Simulation summary

HoVO4 [I41/amd] / r²SCAN0 (remark: 4f levels left out) / calculated min. direct gap 5.68 eV; vs observed: band gap = 3.79 eV (optical absorption)
LiZnPO4 [Cc] / r²SCANh / calculated min. direct gap 6.02 eV